First-principles data

Crystal  Symmetry  Functional  Remark  Result  experimental value
MgRu3Sb3  Ia-3d  r2SCAN+rVV10  -  energy of formation -0.06 eV per atom  -
AlCrLi2NiO5  No. 160  r2SCAN+U  -  net moment 0.20 μB per atom  -
Cu2RuTeTi8  No. 12  HSE06+D3  -  volume 15.0 Å³ per atom  -
AlB4CoCr4  No. 25  DFT-HSE06  -  theoretical band gap 0.00 eV  -
BiGaO3  Cmcm  DFT-HSE06  -  theoretical band gap 3.26 eV  -
Mn2Pd3S6  R-3m  DFT-r2SCAN  -  shear modulus 20 GPa; Young's modulus 51 GPa  -
LaCu3Sb2  P4/nmm  r2SCAN+rVV10  -  energy of formation -0.50 eV per atom  -
Cu2O(SO4) (copper(II) oxysulfate)  No. 70  r2SCAN+U  -  shear modulus 36 GPa; Young's modulus 98 GPa  -
(013)-oriented CuMn2 surface  No. 71  DFT-r2SCAN  -  surface energy 1.68 J/m²  -
Al2Ni2ScSi  No. 191  DFT-r2SCAN  -  volume 14.1 Å³ per atom  -
Ba2Co3O6(O2)  I-42m  DFT-HSE06  -  density 4.17 g/cm³; energy above competing phases 25 meV/atom  -
SiSeF8  I-4  r2SCAN+rVV10  -  density 2.84 g/cm³; energy above competing phases 46 meV/atom; cohesive energy 4.03 eV/atom  -
Fe2Ru4AlGe  R-3m  DFT-r2SCAN  the magnetic order is undecided  largest atomic moment 3.13 μB; magnetisation 0.82 T; size of the spin polarisation at Fermi level 71 %; lead of parallel spins over the best other order 3 meV per magnetic atom  -
GaNbMoO7  P-3  r2SCAN+rVV10  -  volume 12.6 Å³ per atom  -
O5Sr3V  No. 140  r2SCAN+U  the magnetic order is undecided  largest atomic moment 0.78 μB; magnetisation 0.09 T; lead of parallel spins over the best other order 0.0 meV per magnetic atom  -
AsLa2Sc  No. 139  DFT-r2SCAN  -  energy of formation -0.87 eV per atom  -
Cd3CuO8  No. 2  r2SCAN+U  -  net moment 0.00 μB per atom  -
(21-31)-oriented AsCrHf surface  No. 189  DFT-r2SCAN  -  surface energy 1.64 J/m²  -
CaIrLa2O6  No. 7  DFT-r2SCAN  the magnetic order is undecided  largest atomic moment 0.50 μB; magnetisation 0.08 T; lead of parallel spins over the best other order 1 meV per magnetic atom  -
BaZn4O5  I-4  DFT-r2SCAN  -  net moment 0.00 μB per atom  -
Cd4Se3Te  No. 8  r2SCAN+rVV10  -  shear modulus 14 GPa; Young's modulus 39 GPa  -
(0001)-oriented CrMn3TiZr surface  No. 186  DFT-r2SCAN  -  surface energy 2.32 J/m²  -
monoclinic Cr3S4  -  DFT-r2SCAN  -  volume 17.5 Å³ per atom  volume 15.71 Å³/atom (diffraction)
AlN3Ti2  No. 123  DFT-r2SCAN  -  energy of formation -1.65 eV per atom  -